DFT results

crystal & symmetry & system & theory & result & observed \\
\hline
HfZr$_2$SiO$_8$ & I$\bar{4}$2m & at 5 GPa & HSE06 & computed band gap E$_g$ 5.81 eV & - \\
CaIrAl$_3$ & I4mm & - & r2SCAN & intrinsic resistivity at 300 K 22.0 μΩ cm & - \\
cubic antiperovskite Na$_3$TeH & - & - & PBEsol on HSE06 bands + spin-orbit coupling & directionally averaged electron mobility at room temperature 83.66 cm2/V·s & - \\
SnO$_2$ & Ama2 & - & WC & computed band gap E$_g$ 2.48 eV & SnO2 (rutile, P42/mnm): band gap 3.8 eV (powder, UV-vis-NIR diffuse reflectance) \\
ordered Mg$_{0.75}$Cd$_{0.25}$Te & P$\bar{4}$3m & -1% uniaxial deformation along [111] & PET-MAD-S 1.6 (machine-learned potential) & volume 33.9 A^3/atom & - \\
Zn$_2$SiO$_4$ phase II & - & at 3 GPa & PBEsol & minimum optical phonon frequency ω$_{min}$ at the Γ point (imaginary modes negative) 95.87 cm⁻¹; direction-averaged optical dielectric constant 3.498; directionally averaged long-wavelength refractive index 1.870; linear birefringence (e-ray index minus o-ray index) -0.024 & Zn2SiO4 (willemite, R-3) at ambient pressure: refractive index 1.69 (at 589 nm, single value); Zn2SiO4 (β) at ambient pressure: size of the birefringence 0.009 (at 589 nm) \\
Pd6Te3Se & R3 & - & r2SCAN & E$_{form}$ -0.38 eV per atom & - \\
Ag2ZrTeO6 & R3 & - & HSE06 & ρ 6.203 g/cc; average nearest-neighbor distance ⟨d$_{NN}$⟩ 2.037 Å; length of lattice vector a 5.464 Å; c-axis length 16.48 Å; average nearest-neighbor distance at the 6-coordinate Zr site 2.107 Å & - \\